DFT results

[PBE] Mg2Zn3O5 (R3m): unit-cell parameter a = 3.269 Å, c-axis length = 39.93 Å, density = 4.378 g/cm³, mean distance to the closest neighbouring atom = 1.997 Å, minimum distance from Mg to its nearest neighbors = 1.986 Å, maximum distance from Mg to its first-shell neighbors = 1.998 Å
[PBEsol] cubic LaAlO3 (Pm-3m), +3% uniaxial strain along [111], other dimensions held: frequency of the lowest Γ-point optical mode (negative values denote imaginary frequencies) = 102.2 cm-1
[PBE+D3] cubic CsPbBr3 (Pm-3m), at 0.5 GPa: directional harmonic mean hole mass ⟨1/m_h*⟩⁻¹ = 0.133 m0 [observed: CsPbBr3 (Pnma) at ambient pressure: hole mass 0.26 m_e (angle-resolved photoelectron spectroscopy)]
[r2SCAN] In4Ga3As3Sb4 (Cm), at 3 GPa: cell volume per atom = 28.0 Å³ per atom
[GFN1-xTB (tight binding)] trigonal Al3P2As (P-3m1), +3% biaxial strain in the (0001) plane: energy relative to the unstrained structure = 11.66 meV atom⁻¹, mean in-plane stress (negative in compression) = 3.736 GPa
[PBEsol] orthorhombic FeCoPtMn (Pmmm) (remark: not the ground state): magnetic moment = 1.03 μB per atom
[PBEsol] cubic Ca3CTe (Pm-3m), -0.75% uniaxial strain along [001]: frequency of the lowest Γ-point optical mode (negative values denote imaginary frequencies) = 78.07 cm-1
[PBEsol] cubic NiTi2 (Fm-3m), on the lattice of NiCu2: average DOS within approximately ±0.2 eV of the Fermi level = 1.488 states/eV per atom, average band velocity magnitude at E_F = 2.603 10⁵ m/s, largest atomic spin magnetic moment = 0.000 μB
[PET-MAD-S 1.6 (machine-learned potential)] Na2AuP (Cmcm), -0.5% uniaxial strain along [001] (remark: without LO-TO splitting): highest Γ-point phonon frequency = 345 cm-1
[bond-order (force field)] ZnTe (F-43m), +1% biaxial strain in the (001) plane, other dimensions held: energy relative to the unstrained structure = 2.024 meV atom⁻¹, mean in-plane stress (negative in compression) = 1.158 GPa
[MACE-MPA-0 (machine-learned potential)] orthorhombic Ba3Ti2SnO9 (Cmmm), +2% biaxial strain in the (001) plane, other dimensions held: energy relative to the unstrained structure = 11.35 meV atom⁻¹, mean in-plane stress (negative in compression) = 6.327 GPa
[PBE] tetragonal YTaO4 (P-4m2): cell volume per atom = 11.7 Å³ per atom [observed: YTaO4 (P2/c): volume 12.22 Å³/atom (diffraction)]
[PBE] HoFeGa (Pnma): cell volume per atom = 18.4 Å³ per atom
[GLLB-SC] NaScHf2O6 (I-42m): directional harmonic mean hole mass ⟨1/m_h*⟩⁻¹ = 1.532 m0
[PBEsol] monoclinic FeCoGeSi (P21): largest atomic spin magnetic moment = 0.900 μB
[MACE-MPA-0 (machine-learned potential)] monoclinic AgNi5Sn2 (Pm): bulk modulus K = 143 GPa